formula & symmetry & case & method & polycrystalline P-wave velocity [km/s] & transverse elastic wave velocity in the polycrystal [km/s] & θ_D from elastic constants [K] & expt. \\
\hline
Ba₂LaSbO₆ & Fm-3m, no. 225 & - & MACE-MPA-0+D3(BJ) (machine-learned potential) & 5.526 & 2.932 & 384.1 & - \\
ZnO (zinc oxide) & R-3m, no. 166 & at the lattice parameters of NiO & PBEsol & 7.446 & 3.515 & 571.7 & unstrained ZnO (P63mc): longitudinal speed of sound = 6.4 km/s (300 K), Debye temperature = 440 K (calorimetric, adiabatic calorimetry below 20 K); unstrained ZnO (wurtzite, P63mc): transverse speed of sound = 2945 m/s \\
ScYOsMg & F-43m & - & PET-MAD-S 1.6 (machine-learned potential) & 4.280 & 2.114 & 258.7 & - \\
CoMgAl₄O₈ & F-43m, no. 216 & - & PET-OMat-S (machine-learned potential) & 8.943 & 4.952 & 768.6 & - \\